At the HSE level, beta-PbO2 (P42/mnm) (+1% biaxial strain in the (110) plane) shows a computed band gap of 0.20 eV. In the lab, unstrained PbO2 (β, P42/mnm) shows an optical gap of 1.7 eV.
At the DFT-LDA level, rock-salt barium oxide (Fm-3m) (+0.5% biaxial strain in the (110) plane) shows a computed band gap of 1.77 eV. When unstrained BaO (rocksalt, Fm-3m) is measured, the band gap is 4.0 eV.
At the PBEsol0 level, copper(III) oxide (Fdd2) shows a computed band gap of 2.41 eV.
At the MS-PBEl level, rubidium lithium copper bromide (RbLiCu2Br4) (I222) shows a computed band gap of 2.57 eV.
At the GW (G0W0@r2SCAN) level, gallium aluminum nitride (GaAl3N4) (P-43m) (+0.75% biaxial strain in the (001) plane) shows a computed band gap of 4.93 eV. In experiments on Al0.75Ga0.25N (alloy, wurtzite, P63mc), the band gap is 5.25 eV (film, 300 K, deep-UV photoluminescence).
According to GGA-PBEsol, YCuIn intermetallic (P6_3/mmc) has a computed band gap of 0.00 eV.
At the TPSSh level, orthorhombic copper germanate (-1% uniaxial strain along [010]) (remark: not the ground state) shows a computed band gap of 1.91 eV. When unstrained CuGeO3 (Pmma) is measured, the optical gap is 3.5 eV (roughly, at an unstated temperature, from the absorption edge).
According to HSE, HfNb (Cmmm) has a computed band gap of 0.00 eV. When HfNb (phase not stated) is measured, the band gap is 0 eV (a metal, no gap).
At the TPSSh level, scandium indium aluminum nitride (Sc2InAlN4) (P4mm) shows a computed band gap of 0.95 eV.
At the HSE03+SOC level, MgPtAs (F-43m) shows a computed band gap of 0.00 eV.
At the optB88-vdW level, As1 I6 Li2 Tl1 (R-3) shows a computed band gap of 1.83 eV.
According to GGA-PBEsol, thallium hexafluoroarsenate (R-3) (-3% biaxial strain in the (11-20) plane) has a computed band gap of 4.55 eV.
At the evGW@r2SCAN level, Cu3Sc3SiSe8 (P-4) shows a computed band gap of 2.58 eV.
At the WC level, LiYPdPb intermetallic (F-43m) shows a computed band gap of 0.25 eV.
At the r²SCAN level, VZn3Ga3 intermetallic (R-3m) shows a computed band gap of 0.00 eV.
According to DD-RSH-CAM, Ga2Se3 (I41md) (+2.4% biaxial strain in the (001) plane) has a computed band gap of 3.26 eV. Measurements on unstrained Ga2Se3 (β, Cc) find a band gap of 1.96 eV (300 K, indirect, electroabsorption).
According to QSGW, rubidium potassium sodium iodide (RbK2NaI4) (P2/m) has a computed band gap of 6.66 eV.
At the HSE03 level, Y2Cu2Zn (Immm) shows a computed band gap of 0.00 eV.
At the HSE level, MnFeTe2 (P-4m2) shows a computed band gap of 0.00 eV.
At the MS0 level, Pd2InHf intermetallic (Cmmm) shows a computed band gap of 0.00 eV. Experimentally, Pd2InHf (Heusler, Fm-3m) has a band gap of 0 eV (a metal, no gap).
According to HISS, cadmium mercury telluride (Cd2Hg3Te5) (R3m) has a computed band gap of 0.74 eV.
According to HSE, vacancy-ordered double perovskite cesium zirconium bromide has a computed band gap of 3.85 eV. In experiments on Cs2ZrBr6 (Fm-3m), the optical gap is 3.76 eV (nanostructure, UV-visible absorption onset).
According to DD-r2SCANH, As1 Ga4 N1 P2 (I-42m) (+1.8% shear strain between [110] and [001]) has a computed band gap of 1.56 eV.
At the HSE level, Zr2WIn intermetallic (P4/mmm) shows a computed band gap of 0.00 eV.